Simulation summary

We ran DFT-r2SCAN on Hf<sub>3</sub>Al<sub>3</sub>N (Fd-3m) and found that its energy of formation is -0.87 eV/atom. We ran r²SCAN+rVV10 on Sn<sub>2</sub>RuTe<sub>2</sub> (P2<sub>1</sub>) and found that its energy of formation is -0.21 eV/atom. We ran DFT-r2SCAN on Sc<sub>4</sub>Hf<sub>3</sub>ZrFe<sub>16</sub> (Cmm2) and found that its energy of formation is -0.22 eV/atom. When Hf3NbFe4Sn4 (P-43m) is calculated with DFT-r2SCAN, the energy of formation is -0.12 eV/atom. We ran DFT-r2SCAN on SrNdGaO<sub>4</sub> (I4mm) and found that its energy of formation is -2.96 eV/atom. We ran DFT-r2SCAN on beryllium tungstate (P3<sub>1</sub>21) and found that its energy of formation is -2.49 eV/atom. When actinium(III) iodide (P6<sub>3</sub>/mmc) is calculated with r²SCAN+rVV10, the energy of formation is -1.67 eV/atom. As measured, BaTe (Fm-3m) has a formation enthalpy of -269.6 kJ/mol. When rock-salt BaTe (Fm-3m) is calculated with PBE0, the energy of formation is -2.09 eV/atom. When V<sub>4</sub>InB<sub>4</sub> (Immm) is calculated with DFT-r2SCAN, the energy of formation is -0.74 eV/atom. When Co2VSi (Fm-3m) is calculated with DFT-r2SCAN, the energy of formation is -0.47 eV/atom. We ran DFT-r2SCAN on Ag<sub>2</sub>HfO<sub>3</sub> (P6<sub>3</sub>22) and found that its energy of formation is -1.93 eV/atom. When TaAl<sub>2</sub>B<sub>4</sub> (R-3m) is calculated with DFT-r2SCAN, the energy of formation is -0.26 eV/atom. When TaVC<sub>2</sub> (I4<sub>1</sub>/amd) is calculated with DFT-r2SCAN, the energy of formation is -0.58 eV/atom. We ran r²SCANh on CuAl2Sn2As5 (C2) and found that its energy of formation is -0.32 eV/atom. We ran r²SCAN+rVV10 on Cd<sub>3</sub>SnSF<sub>6</sub> (R3m) and found that its energy of formation is -2.13 eV/atom. We ran HSE06+D3 on Au<sub>4</sub>Sb<sub>4</sub>P<sub>8</sub>IF<sub>47</sub> (P1) and found that its energy of formation is -2.24 eV/atom. When Ni2ZrSi (P63/mmc) is calculated with DFT-r2SCAN, the energy of formation is -0.76 eV/atom. When Ti<sub>3</sub>Nb<sub>3</sub>Pb<sub>2</sub>B (P-62m) is calculated with DFT-PBEsol, the energy of formation is -0.22 eV/atom. We ran r²SCAN+rVV10 on Ba<sub>4</sub>GeTe<sub>2</sub> (Pbam) and found that its energy of formation is -1.44 eV/atom. When Sr<sub>2</sub>TaN<sub>3</sub> (C2/c) is calculated with r²SCAN+rVV10, the energy of formation is -1.40 eV/atom. We ran DFT-r2SCAN on Nb<sub>24</sub>As<sub>17</sub>S<sub>10</sub> (Cm) and found that its energy of formation is -0.94 eV/atom. We ran DFT-r2SCAN on SrSiBH (P3m1) and found that its energy of formation is -0.29 eV/atom. We ran DFT-r2SCAN on ZrTi8O6 (P2/m) and found that its energy of formation is -2.28 eV/atom. In the lab, GeO2 (phase not stated) shows a formation enthalpy of -580 kJ/mol (298 K). We ran r²SCAN+rVV10 on germanium(IV) oxide (P-3m1) and found that its energy of formation is -1.71 eV/atom. We ran DFT-r2SCAN on Cu<sub>2</sub>MgGeSe<sub>4</sub> (I-4) and found that its energy of formation is -0.57 eV/atom. We ran DFT-r2SCAN on Ta<sub>7</sub>Sb (Im-3m) and found that its energy of formation is -0.04 eV/atom. When Na<sub>2</sub>LiBiO<sub>4</sub> (P2/c) is calculated with r²SCAN+rVV10, the energy of formation is -1.60 eV/atom. We ran DFT-r2SCAN on DyFeSi (P4/nmm) and found that its energy of formation is -0.56 eV/atom. We ran DFT-r2SCAN on NaBC<sub>7</sub> (Pmm2) and found that its energy of formation is -0.10 eV/atom. Experiment gives MoAlB (Cmcm) a formation enthalpy of -132 kJ/mol (layered orthorhombic MoAlB, ceramic, 298 K, thermal analysis and calorimetry with literature data for MoB and Al). We ran r²SCAN+rVV10 on MoAlB MAB phase and found that its energy of formation is -0.48 eV/atom. When Nb5Ru3 (Im-3m) is calculated with DFT-r2SCAN, the energy of formation is -0.28 eV/atom. We ran DFT-r2SCAN on IrGaSn2 (Cmce) and found that its energy of formation is -0.21 eV/atom.